Calculations on GeSiC2 [R3m] (at 5 GPa) with PBEsol on HSE06 bands + SOC (remark: doubtful) yield a spherically averaged electron mobility μn (300 K) of 942.1 cm2/V·s, an electron mobility perpendicular to the c axis at room temperature of 832.5 cm2/V·s, a μn (∥ c, T = 300 K) of 1162 cm2/V·s, a hole mobility μh at room temperature (averaged over directions) of 334.0 cm2/V·s, a mobility of holes parallel to the basal plane at room temperature of 474.8 cm2/V·s and a μh along c at room temperature of 52.37 cm2/V·s.

Calculations on h-ScN [P63/mmc] with PBEsol on HSE06 bands + SOC yield a spherically averaged electron mobility μn (300 K) of 278.9 cm2/V·s, an electron mobility perpendicular to the c axis at room temperature of 195.7 cm2/V·s, a μn (∥ c, T = 300 K) of 445.3 cm2/V·s, a hole mobility μh at room temperature (averaged over directions) of 344.3 cm2/V·s, a mobility of holes parallel to the basal plane at room temperature of 217.0 cm2/V·s and a μh along c at room temperature of 599.0 cm2/V·s. When ScN (Fm-3m) is measured, the electron mobility is 19 cm²/(V s) (2.3e+20 carriers per cm³, Hall mobility, n-type, before annealing in Mg vapour) and the electron mobility is 158 cm²/(V s) (1.1e+20 carriers per cm³, Hall mobility, n-type, after annealing in Mg vapour at 1000 C).

With PBEsol on HSE06 bands + SOC, we obtain for γ-InSe [R3m] (at 3 GPa) a spherically averaged electron mobility μn (300 K) of 1399 cm2/V·s, an electron mobility perpendicular to the c axis at room temperature of 1128 cm2/V·s, a μn (∥ c, T = 300 K) of 1939 cm2/V·s, a hole mobility μh at room temperature (averaged over directions) of 159.9 cm2/V·s, a mobility of holes parallel to the basal plane at room temperature of 43.22 cm2/V·s and a μh along c at room temperature of 393.2 cm2/V·s. When InSe (R3m) is measured, the electron mobility is 1390 cm²/(V s) (3.2e+14 carriers per cm³, in the basal plane, 295 K, Hall mobility, Hall effect). When InSe (phase not stated) at ambient pressure is measured, the hole mobility is 5 cm²/(V s).

With PBEsol on HSE06 bands + SOC, we obtain for ZnO (zinc oxide) [R3m] a spherically averaged electron mobility μn (300 K) of 366.3 cm2/V·s, an electron mobility perpendicular to the c axis at room temperature of 372.0 cm2/V·s and a μn (∥ c, T = 300 K) of 354.8 cm2/V·s. Experimentally, ZnO (wurtzite, P63mc) has an electron mobility of 200 cm²/(V s) (bulk), an electron mobility of 150 cm²/(V s) (single crystal, in the basal plane, 300 K, Hall mobility) and an electron mobility of 170 cm²/(V s) (single crystal, along c, 300 K, Hall mobility).

With PBEsol on HSE06 bands + SOC, we obtain for NaLi₂Sb (sodium lithium antimonide) [R3m] a spherically averaged electron mobility μn (300 K) of 273.5 cm2/V·s, an electron mobility perpendicular to the c axis at room temperature of 230.8 cm2/V·s, a μn (∥ c, T = 300 K) of 358.9 cm2/V·s, a hole mobility μh at room temperature (averaged over directions) of 56.33 cm2/V·s, a mobility of holes parallel to the basal plane at room temperature of 83.42 cm2/V·s and a μh along c at room temperature of 2.139 cm2/V·s.

With PBEsol on HSE06 bands + SOC, we obtain for TiSi₂C₃ [P3m1] (uniaxial [0001] strain of -2%) (remark: doubtful) a spherically averaged electron mobility μn (300 K) of 99.82 cm2/V·s, a μe along the stress axis at room temperature of 32.70 cm2/V·s and an average μe perpendicular to the stress direction at room temperature of 133.4 cm2/V·s.

Calculations on YTeH [P-6m2] (-3.6% uniaxial strain along [0001]) with PBEsol on HSE06 bands + SOC yield a spherically averaged electron mobility μn (300 K) of 685.4 cm2/V·s, a μe along the stress axis at room temperature of 312.2 cm2/V·s, an average μe perpendicular to the stress direction at room temperature of 872.0 cm2/V·s, a hole mobility μh at room temperature (averaged over directions) of 834.8 cm2/V·s, a μh along the stress axis at room temperature of 266.4 cm2/V·s and an average μh normal to the stress axis at room temperature of 1119 cm2/V·s.

Calculations on TiSi₃C₄ [Amm2] with PBEsol on HSE06 bands + SOC yield a spherically averaged electron mobility μn (300 K) of 649.9 cm2/V·s and a μe along the stress axis at room temperature of 503.8 cm2/V·s.

Calculations on BN [F4̄3m] ((110) biaxial strain, ε = +2.4%) with PBEsol on HSE06 bands + SOC yield a spherically averaged electron mobility μn (300 K) of 860.3 cm2/V·s, an average electron mobility μe parallel to the strain plane at room temperature of 854.8 cm2/V·s, an electron mobility perpendicular to the strained plane at room temperature of 871.1 cm2/V·s, a hole mobility μh at room temperature (averaged over directions) of 381.3 cm2/V·s, a mean mobility of holes parallel to the strained plane at room temperature of 232.3 cm2/V·s and a mobility of holes along the normal to the strained plane at room temperature of 679.3 cm2/V·s. In experiments on BN (cubic, F-43m), the hole mobility is 500 cm²/(V s) (300 K, p-type, acceptor concentration 5e18 cm-3). In experiments on unstrained BN (cubic, F-43m), the electron mobility is 200 cm²/(V s) (300 K).

With PBEsol on HSE06 bands + SOC, we obtain for MgZnSe₂ (magnesium zinc selenide) [R3m] ((0001) biaxial strain, ε = -2.4%) a spherically averaged electron mobility μn (300 K) of 511.3 cm2/V·s, an average electron mobility μe parallel to the strain plane at room temperature of 518.0 cm2/V·s, an electron mobility perpendicular to the strained plane at room temperature of 497.8 cm2/V·s, a hole mobility μh at room temperature (averaged over directions) of 57.46 cm2/V·s, a mean mobility of holes parallel to the strained plane at room temperature of 77.97 cm2/V·s and a mobility of holes along the normal to the strained plane at room temperature of 16.44 cm2/V·s.

With PBEsol on HSE06 bands + SOC, we obtain for CdI2-type SiS₂ a spherically averaged electron mobility μn (300 K) of 101.2 cm2/V·s, an electron mobility perpendicular to the c axis at room temperature of 145.5 cm2/V·s, a μn (∥ c, T = 300 K) of 12.51 cm2/V·s, a μe along the stress axis at room temperature of 145.5 cm2/V·s, an average μe perpendicular to the stress direction at room temperature of 79.02 cm2/V·s and a hole mobility μh at room temperature (averaged over directions) of 50.51 cm2/V·s.

Calculations on GaAlN2 [P4/mmm] (-2% biaxial strain in the (100) plane) with PBEsol on HSE06 bands + SOC yield a spherically averaged electron mobility μn (300 K) of 1063 cm2/V·s, an average electron mobility μe parallel to the strain plane at room temperature of 1120 cm2/V·s and an electron mobility perpendicular to the strained plane at room temperature of 948.5 cm2/V·s. Experiment gives Al0.5Ga0.5N (alloy, P63mc) an electron mobility of 33.6 cm²/(V s) (film, doped, 1.4e+18 carriers per cm³, 295 K, Hall mobility, van der Pauw Hall effect).

With PBEsol on HSE06 bands + SOC, we obtain for InSi₂HS [P3m1] (remark: doubtful) a spherically averaged electron mobility μn (300 K) of 304.9 cm2/V·s and an electron mobility perpendicular to the c axis at room temperature of 321.3 cm2/V·s.

Calculations on Sr₂IrH₅ (strontium iridium hydride) [I4mm] with PBEsol on HSE06 bands + SOC (remark: doubtful) yield a spherically averaged electron mobility μn (300 K) of 30.46 cm2/V·s, an electron mobility perpendicular to the c axis at room temperature of 27.28 cm2/V·s and a μn (∥ c, T = 300 K) of 36.80 cm2/V·s.

With PBEsol on HSE06 bands + SOC, we obtain for wurtzite MgTe ((0001) biaxial strain, ε = -1.5%) a spherically averaged electron mobility μn (300 K) of 439.8 cm2/V·s, an average electron mobility μe parallel to the strain plane at room temperature of 430.4 cm2/V·s, an electron mobility perpendicular to the strained plane at room temperature of 458.8 cm2/V·s, a hole mobility μh at room temperature (averaged over directions) of 50.36 cm2/V·s, a mean mobility of holes parallel to the strained plane at room temperature of 64.58 cm2/V·s and a mobility of holes along the normal to the strained plane at room temperature of 21.91 cm2/V·s.

With PBEsol on HSE06 bands + SOC, we obtain for B3 BeSe ((110) biaxial strain, ε = -1.6%) a spherically averaged electron mobility μn (300 K) of 625.1 cm2/V·s, an average electron mobility μe parallel to the strain plane at room temperature of 512.8 cm2/V·s, an electron mobility perpendicular to the strained plane at room temperature of 849.7 cm2/V·s, a hole mobility μh at room temperature (averaged over directions) of 387.3 cm2/V·s, a mean mobility of holes parallel to the strained plane at room temperature of 487.8 cm2/V·s and a mobility of holes along the normal to the strained plane at room temperature of 186.2 cm2/V·s.

Calculations on BSe [R3̄m] with PBEsol on HSE06 bands + SOC yield a spherically averaged electron mobility μn (300 K) of 463.3 cm2/V·s, an electron mobility perpendicular to the c axis at room temperature of 505.5 cm2/V·s, a μn (∥ c, T = 300 K) of 379.0 cm2/V·s and a mobility of holes parallel to the basal plane at room temperature of 191.8 cm2/V·s.

Calculations on NaCl-type SrS (uniaxial [111] strain of +1.6%) with PBEsol on HSE06 bands + SOC yield a spherically averaged electron mobility μn (300 K) of 50.77 cm2/V·s, a μe along the stress axis at room temperature of 50.77 cm2/V·s and an average μe perpendicular to the stress direction at room temperature of 50.77 cm2/V·s.

Calculations on 3C-SiC [F-43m] with PBEsol on HSE06 bands + SOC yield a spherically averaged electron mobility μn (300 K) of 2158 cm2/V·s, an average electron mobility μe parallel to the strain plane at room temperature of 2158 cm2/V·s, an electron mobility perpendicular to the strained plane at room temperature of 2158 cm2/V·s, a hole mobility μh at room temperature (averaged over directions) of 175.0 cm2/V·s, a mean mobility of holes parallel to the strained plane at room temperature of 175.0 cm2/V·s and a mobility of holes along the normal to the strained plane at room temperature of 175.0 cm2/V·s. Experimentally, it has an electron mobility of 0.1 m²/(V s) (β, 300 K, intrinsic) and a hole mobility of 100 cm²/(V s) (3C, 298 K, low doping).

With PBEsol on HSE06 bands + SOC, we obtain for GaAlNP [Pmc2₁] (at p = 3 GPa) a spherically averaged electron mobility μn (300 K) of 737.5 cm2/V·s and a hole mobility μh at room temperature (averaged over directions) of 100.9 cm2/V·s.

Calculations on GaAlB₂N₄ [Amm2] with PBEsol on HSE06 bands + SOC yield a spherically averaged electron mobility μn (300 K) of 287.5 cm2/V·s, an average electron mobility μe parallel to the strain plane at room temperature of 198.7 cm2/V·s, an electron mobility perpendicular to the strained plane at room temperature of 465.0 cm2/V·s, a hole mobility μh at room temperature (averaged over directions) of 150.8 cm2/V·s, a mean mobility of holes parallel to the strained plane at room temperature of 175.2 cm2/V·s and a mobility of holes along the normal to the strained plane at room temperature of 102.2 cm2/V·s.

Calculations on Ca2SeTe [R-3m] with PBEsol on HSE06 bands + SOC yield a spherically averaged electron mobility μn (300 K) of 76.15 cm2/V·s, an electron mobility perpendicular to the c axis at room temperature of 76.67 cm2/V·s, a μn (∥ c, T = 300 K) of 75.12 cm2/V·s, a hole mobility μh at room temperature (averaged over directions) of 62.79 cm2/V·s, a mobility of holes parallel to the basal plane at room temperature of 76.77 cm2/V·s and a μh along c at room temperature of 34.84 cm2/V·s.

With PBEsol on HSE06 bands + SOC, we obtain for Cd₂SSe [P4̄m2] ((110) biaxial strain, ε = +3%) a spherically averaged electron mobility μn (300 K) of 530.0 cm2/V·s, an average electron mobility μe parallel to the strain plane at room temperature of 531.4 cm2/V·s, an electron mobility perpendicular to the strained plane at room temperature of 527.4 cm2/V·s, a hole mobility μh at room temperature (averaged over directions) of 60.48 cm2/V·s, a mean mobility of holes parallel to the strained plane at room temperature of 46.16 cm2/V·s and a mobility of holes along the normal to the strained plane at room temperature of 89.11 cm2/V·s.

Calculations on ZnGeN₂ [R3̄m] with PBEsol on HSE06 bands + SOC (remark: doubtful) yield a spherically averaged electron mobility μn (300 K) of 211.7 cm2/V·s, an electron mobility perpendicular to the c axis at room temperature of 224.3 cm2/V·s, a μn (∥ c, T = 300 K) of 186.5 cm2/V·s, a hole mobility μh at room temperature (averaged over directions) of 65.32 cm2/V·s, a mobility of holes parallel to the basal plane at room temperature of 52.09 cm2/V·s and a μh along c at room temperature of 91.76 cm2/V·s. In the lab, ZnGeN2 (alloy, P63mc) shows an electron mobility of 17 cm²/(V s) (film, 295 K, Hall mobility, Hall effect). In the lab, ZnGeN2 (phase not stated) shows an electron mobility of 17 cm²/(V s) (298 K, Hall mobility, highest among MOCVD films on sapphire, unintentional n-type 2e18-2e19 cm-3).